With HSE06 hybrid DFT, we obtain for TaPt6Pb in Amm2 (+1% biaxial strain in the (100) plane) a calculated energy gap of 0.00 eV.

With r²SCAN+D3(BJ), we obtain for Se3 Sn1 Te3 Zr2 in P3m1 a calculated energy gap of 0.00 eV.

Calculations on C3H9In in P4_2/n with HSE06+D3(BJ) yield a calculated energy gap of 5.14 eV.

Calculations on Ag1 Al6 Ba1 in P4/mmm with DFT (PBEsol) yield a calculated energy gap of 0.00 eV.

With CAM-B3LYP, we obtain for W3S2Se2Te2 in P3m1 (at 0.5 GPa) a calculated energy gap of 3.44 eV.

Calculations on tetragonal perovskite strontium stannate with HSE06 hybrid DFT yield a calculated energy gap of 3.50 eV. Experimentally, SrSnO3 (Pnma) has an optical gap of 4.1 eV (roughly, an indirect gap, at an unstated temperature).

Calculations on TiTaMo5 in Fmm2 with HSE06 hybrid DFT yield a calculated energy gap of 0.00 eV.

With DFT-LDA, we obtain for Al2 Mg4 Y3 in C2/m (in the unit cell of Y3In4Al2) a calculated energy gap of 0.00 eV.

Calculations on Co1 Ni3 Sn6 Y1 in Cm (-3% equibiaxial strain in (001)) with HSE06 hybrid DFT yield a calculated energy gap of 0.00 eV.

With HSE06@PBE, we obtain for α-aluminum hydride (P = 5 GPa) a calculated energy gap of 3.88 eV. Experimentally, AlH3 (R-3c) at ambient pressure has an optical gap of 3.72 eV (powder, UV-vis diffuse reflectance absorption edge).

With r2SCAN meta-GGA, we obtain for Co1 In12 Ni1 in I4/mmm (-1.5% equibiaxial strain in (110)) a calculated energy gap of 0.00 eV.

Calculations on C3 Nb1 Ta3 W2 in P3m1 (P3m1 ordering, 0% unlike pairs) with HSEsol yield a calculated energy gap of 0.00 eV.